At the SCAN+rVV10 level, Be2SnGeAs4 in I-4 shows a calculated width of the largest electronic gap close to E_F of 0.883 eV and a calculated E_gap (HOMO-LUMO) of 0.883 eV.
At the rVV10 level, K2TeSe3 in #14 shows a calculated width of the largest electronic gap close to E_F of 1.674 eV and a calculated E_gap (HOMO-LUMO) of 1.674 eV.
According to PBEsol, a free-standing 2D crystal of TaMoSe3Te has a calculated width of the largest electronic gap close to E_F of 1.008 eV and a calculated E_gap (HOMO-LUMO) of 0.155 eV.
At the HISS level, Rb substituting for K in KAgCl3 in C2/c (1 in 6) (remark: doubtful: the cells may differ in a second way, such as a distortion that only some of them made, so their differences needn't come from the stated change) shows a calculated width of the largest electronic gap close to E_F of 3.649 eV and a calculated E_gap (HOMO-LUMO) of 0.880 eV.
At the HSE06 level, glaserite-type Cs3NaMo2O8 shows a calculated width of the largest electronic gap close to E_F of 6.232 eV and a calculated E_gap (HOMO-LUMO) of 6.232 eV.
According to DD-RSH-CAM, vanadium-site tin in NaCaVO4 in #63 (1-in-4 replacement) has a calculated width of the largest electronic gap close to E_F of 3.527 eV, a calculated E_gap (HOMO-LUMO) of 0.000 eV, a total magnetization of the cell of 1 μ_B and a maximum local spin moment of 0.428 μ_B.
In experiments on undoped SiO2 (quartz, P3121), the band gap is 9.0 eV (approximate). At the HSE06 level, Sb substituting for Si (site 4 of 4) in SiO2 in C2 (25% Sb) shows a calculated width of the largest electronic gap close to E_F of 3.145 eV, a calculated E_gap (HOMO-LUMO) of 1.833 eV, a total magnetization of the cell of 1 μ_B and a maximum local spin moment of 0.379 μ_B.
At the r2SCAN0+SOC level, a neutral tellurium interstitial in Zn6S3Se2Te in #8 (periodic cell with 36 atoms) shows a calculated width of the largest electronic gap close to E_F of 2.769 eV and a calculated E_gap (HOMO-LUMO) of 2.769 eV.
According to HSE06, a neutral barium vacancy defect (site 1 of 3) in Ba4SeTe3 in #47 (periodic cell with 32 atoms) has a calculated width of the largest electronic gap close to E_F of 2.072 eV and a maximum local spin moment of 0.267 μ_B.
According to r2SCAN, silver-site cadmium in Ag3SO4F in #215 (1-in-12 replacement) has a calculated width of the largest electronic gap close to E_F of 1.024 eV and a calculated E_gap (HOMO-LUMO) of 0.000 eV.
According to r2SCAN+rVV10, Sr2NH in #166 has a calculated width of the largest electronic gap close to E_F of 2.059 eV and a calculated E_gap (HOMO-LUMO) of 2.059 eV.
Measurements on undoped BN (P-6m2) find an optical gap of 6.04 eV (deep-UV cryogenic micro-photoluminescence of the exciton). According to vdW-DF2, boron-site gold (site 1 of 2) in BN in #187 (with 3.12% gold) (remark: doubtful: the cell isn't fully relaxed) has a calculated width of the largest electronic gap close to E_F of 2.686 eV and a calculated E_gap (HOMO-LUMO) of 0.623 eV.